compound	space group	case	method	remark	result	experiment
tetragonal C2 Nb1 Ti1	P4/mmm	-	DFT (r2SCAN)	doubtful: it includes the strain energy of another functional's geometry	formation energy referenced to the Fm3̄m phases of TiC and NbC -34.75 meV per atom	-
bct Sn	I4/mmm	-	DFT-PBE	-	direction-averaged resistivity scaling figure of merit (ρ0λ) 6.442 10⁻¹⁶ Ω m²; resistivity–mean free path product in the basal plane 6.260 10⁻¹⁶ Ω m²; c-axis resistivity scaling figure of merit (ρ0λ) 6.840 10⁻¹⁶ Ω m²; Poisson's ratio from the Hill-averaged bulk and shear moduli 0.426; polycrystalline longitudinal sound velocity 2.808 km s⁻¹; shear sound speed (polycrystalline) 1.008 km s⁻¹	Sn (I41/amd): Poisson's ratio = 0.36, transverse speed of sound = 1.67 km/s (298 K); Sn (white, I41/amd): longitudinal speed of sound = 3.3 km/s (298 K)
CsCl-type ScRu	-	+1% equibiaxial strain in (001), other strain components zero	PET-MAD-S 1.6 (machine-learned potential)	without LO-TO splitting	ω_max(Γ) 199 cm⁻¹	-
rhombohedral Hf1 Se1 Te1	R3m	-	PBE+D3(BJ)	-	atomic volume 27 Å^3/atom	-
zinc-blende AlAs	-	+1% [111] uniaxial strain	DFT-PBEsol	-	polycrystalline longitudinal sound velocity 5.783 km s⁻¹; shear sound speed (polycrystalline) 3.280 km s⁻¹; ΘD (elastic) 382.0 K	unstrained AlAs (F-43m): longitudinal speed of sound = 5.7 km/s (approximate, derived from GaAs/AlAs superlattice line frequencies with elastic model, along growth axis, Raman folded acoustic phonons), Debye temperature = 416 K (single crystal)
wurtzite InN	P6₃mc	+1% [0001] uniaxial strain	DFT-PBEsol	-	atomic volume 16 Å^3/atom	unstrained InN (P63mc): volume = 15.39 Å³/atom (diffraction)
hexagonal Ga2 Y1	P6/mmm	ε_biax = -2.25% in the (112̄0) plane	PET-OMAD-S (machine-learned potential)	without LO-TO splitting	ω_max(Γ) 287 cm⁻¹	-
A15 Mo₃Si	-	-	DFT-PBEsol	-	theoretical energy gap 0.0 eV	band gap = 0 eV (a metal, no gap)
tetragonal Hg1 Na2 O2	I4/mmm	ε_biax = -1.5% in the (001) plane	PBE+D3(BJ)	-	atomic volume 15 Å^3/atom	unstrained Hg1 Na2 O2 (I4/mmm): volume = 15.58 Å³/atom (diffraction)
D022 VAl₃	-	under uniaxial strain of -2.4% in the [110] direction, other dimensions fixed	DFT (r2SCAN)	-	mean Fermi speed 2.283 10⁵ m/s; E_strain 8.981 meV per atom; tension-positive uniaxial stress -8.622 GPa	-
rock-salt GaTe	Fm-3m	-	PBE+D3(BJ)	-	atomic volume 25 Å^3/atom	GaTe (C2/m): volume = 29.94 Å³/atom (diffraction)
TiWAl6	Cmmm	-	DFT-PBEsol	-	density 5.425 g/cc; ⟨dNN⟩ 2.677 Å; lattice parameter along the a axis 5.356 Å; unit cell dimension b 8.390 Å; cell parameter along the c axis 5.362 Å; average distance from the Ti site to its 12 nearest neighbors 2.777 Å	-